Calculated properties

LuF₃ (lutetium fluoride) (P-3m1), biaxial ε∥ = +1.2%, (0001) plane by GGA-PBE → perpendicular strain ε⊥ along the (0001) normal -0.169 %
L11 PtCu (R-3m), +2% uniaxial strain along [0001] by GGA-PBE → mean atomic volume 14.2 Å^3/atom
Li8HfO6 (R-3), +1% biaxial strain in the (0001) plane by PET-OMat-S (machine-learned potential) → strain energy Es 1.030 meV per atom, ⟨σ∥⟩ (tension positive) 1.782 GPa
AgI (Fm-3m) by revPBE+D3(BJ) (remark: without LO-TO splitting) → maximum zone-center phonon frequency (no LO-TO splitting) 94 1/cm; vs measured: AgI (P63mc): highest zone-centre phonon 112 cm⁻¹ (nanostructure, Raman scattering)
KLaTi2O6 (P4/mmm) by HSE06 → theoretical direct band gap 3.604 eV
ordered AlSe₀.₅S₀.₅ (R3m) by PBE+D3(BJ) (remark: without LO-TO splitting) → maximum zone-center phonon frequency (no LO-TO splitting) 477 1/cm
ordered In₀.₅Ga₀.₅S, 2D sheet by PBE+D3(BJ) → theoretical energy band gap 2.01 eV
CuNiSeTe (R3m), at p = 12 GPa by PET-MAD-S 1.6 (machine-learned potential) → mean atomic volume 16.1 Å^3/atom
IrPtNi₂Si₄ (iridium platinum nickel silicide) (Pm) by BLYP → DOS within ~0.2 eV of EF 0.260 states/eV per atom
BiSbO2Te2 (Cmmm) by optB88-vdW → DOS within ~0.2 eV of EF 0.380 states/eV per atom
NaLiNb₂O₆ (sodium lithium niobium oxide) (R3), biaxial ε∥ = -1.2%, (0001) plane by GGA-PBEsol → perpendicular strain ε⊥ along the (0001) normal 0.779 %
CoGe (cobalt germanide) (Pnma) by GGA-PBEsol (remark: doubtful) → DOS within ~0.4 eV of EF 0.705 states/eV per atom